PBEsol run on GdCd2 (space group P6/mmm, no. 191), (11-20) slab, 7.4 Å film finished: mean nearest-neighbor separation = 2.993 Å, distance between the top and bottom atomic planes of the slab = 5.093 Å, closest atom–atom distance = 2.856 Å
PBEsol run on In2Ga2S3Se3 (space group C2, no. 5), (100) slab, 4.8 Å film finished: mean nearest-neighbor separation = 2.450 Å, distance between the top and bottom atomic planes of the slab = 3.405 Å, closest atom–atom distance = 2.316 Å
r2SCAN run on ordered Ge0.75Si0.25 (space group Cmcm, no. 63), Pb_Ge center (next to 4 Ge), 1 in 24 finished: lattice parameter along the a axis = 8.002 Å, cell length b = 11.28 Å, cell parameter along the c axis = 3.992 Å, mean dopant–neighbour distance over the 4 closest atoms = 2.623 Å, change in cell volume per atom = 2.068 %
WC run on rutile-type iridium dioxide, Co_Ir center, 25% Co finished: DOS near EF (about ±0.4 eV) = 0.549 states/eV per atom
r2SCAN run on SrIr2P2 (space group P3_2, no. 145), Fe_Ir center (site 1 of 2), 1 in 18 finished: net spin magnetisation per cell = 1 Bohr magnetons, max. atomic spin moment ms = 1.638 Bohr magnetons
r2SCAN run on Bi3CuSiSe7 (space group P6_3, no. 173) finished: volume = 26 Å³ per atom
r²SCAN+rVV10 run on ordered In0.6Al0.4P (space group C2/m, no. 12), Si_Al center, 1 in 6 (remark: doubtful: the cells may differ in a second way, such as a distortion that only some of them made, so their differences needn't come from the stated change) finished: energy of substitution = 0.6 eV
AM05 run on sodium hydride (space group Fm-3m, no. 225), Va_H (q = 0) center, 54-atom cell, H-rich (remark: doubtful: it includes the strain energy of another functional's geometry) finished: defect formation enthalpy ΔHf = 1.3 eV
r2SCAN run on K2HgSnSe4 (space group I-42m, no. 121) finished: formation enthalpy = -0.9 eV per atom
HISS run on Co3Pt4Ni2 (space group C2/m, no. 12), (100) slab, 7.8 Å film finished: work function = 4.4 eV
vdW-DF run on Pd2B (space group Pnnm, no. 58), (110) slab, 13.8 Å film finished: work function = 4.2 eV
MS1 run on MgNbOsGa (space group F-43m), (110) surface, 15.5 Å film finished: work function = 4.2 eV
r²SCAN+D3(BJ) run on Be2H3BO5 (space group P1, no. 1), free-standing 2D crystal, 1 layer finished: cleaving energy = 2.1 J m-2
r²SCAN+D3(BJ) run on HfNAt (space group Pmmn, no. 59) finished: hole effective mass mh* harmonically averaged over directions = 0.294 mₑ
PBEsol run on potassium fluorogermanate (space group P-3m1, no. 164), Va_F (q = 0) center, 27-atom cell, from the pure elements finished: defect formation enthalpy ΔHf = 4.9 eV
r2SCAN run on BaSrPdAl (space group R3m, no. 160), (11-20) slab, 11.0 Å film finished: mean nearest-neighbor separation = 2.857 Å, distance between the top and bottom atomic planes of the slab = 9.483 Å, closest atom–atom distance = 2.436 Å
PBEsol run on HfIrRh2 (space group P4/mmm), neutral Rh-on-Hf antisite, 32-atom cell finished: DOS near EF (about ±0.4 eV) = 0.838 states/eV per atom
r2SCAN run on La2Rh4Ge3Si (space group P-4m2, no. 115), Va_La (q = 0) center, 30-atom cell finished: DOS near EF (about ±0.4 eV) = 0.547 states/eV per atom
HSE06 run on Au5Ag4Al (space group P4/mmm), (110) surface, 6.2 Å film finished: work function = 4.5 eV
r²SCAN+rVV10 run on ZrSnPtS6 (space group Cm) finished: computed minimum direct energy gap = 1.599 eV
HSE12s run on La4YGa5 (space group P4/mmm, no. 123), (101) slab, 7.2 Å film (remark: doubtful: it includes the strain energy of another functional's geometry) finished: specific surface energy = 1.1 J m-2
PBEsol run on YAgPd6O8 (space group Pm-3, no. 200), Va_O (q = 0) center, 32-atom cell, from the pure elements finished: defect formation enthalpy ΔHf = 2.7 eV
HSE06 run on RbCaH6N3 (space group C2/c, no. 15), Va_N (q = 0) center (4-fold site), 44-atom cell (remark: doubtful) finished: net spin magnetisation per cell = 0.250 Bohr magnetons, max. atomic spin moment ms = 0.007 Bohr magnetons
LDA run on In2S5 (space group C2/m, no. 12) finished: computed bandgap energy = 0.9 eV
LDA run on HfSnS2Te2 (space group P2/m), sheet, 2 layers finished: DOS near EF (about ±0.2 eV) = 0.155 states/eV per atom
r2SCAN run on VAlF5 (space group Immm), (001) surface, 3.8 Å film finished: specific surface energy = 1.2 J m-2
r2SCAN run on CsIrS2 (space group P6_3/mmc, no. 194), Cl_S center, 1 in 16 finished: lattice parameter along the a axis = 3.773 Å, cell parameter along the c axis = 14.61 Å, mean dopant–neighbour distance over the 3 closest atoms = 2.616 Å, change in cell volume per atom = 0.713 %
PBEsol+DMFT run on Ni5GeAs2, slab cut parallel to the (001) plane, about 11 Å thick (on the ordered crystal's own axes), with P for the outermost As finished: largest screened d-shell local moment in the paramagnetic phase = 0.071 Bohr magnetons, highest instantaneous on-site magnetic moment of the d electrons = 1.004 Bohr magnetons, quasiparticle mass renormalization = 1.327
HISS run on YPd2Ga (space group Pnma, no. 62), (110) slab, 7.6 Å film (remark: doubtful: it includes the strain energy of another functional's geometry) finished: specific surface energy = 1.3 J m-2
HSE06 run on Cd3SnAt8 (space group Pm, no. 6) finished: hole effective mass mh* harmonically averaged over directions = 0.955 mₑ
PBEsol run on SrSnO3 (space group R-3c), (11-20) surface, 8.6 Å film finished: IP = 6.2 eV [observed: SrSnO3 (Pnma): ionisation energy 8.024 eV (film, 11 nm, in situ UPS)]
PBEsol run on K8Na3Tl13 (space group R-3m, no. 166), Va_K (q = 0) center (16-fold site), 24-atom cell, from the pure elements finished: defect formation enthalpy ΔHf = 1.0 eV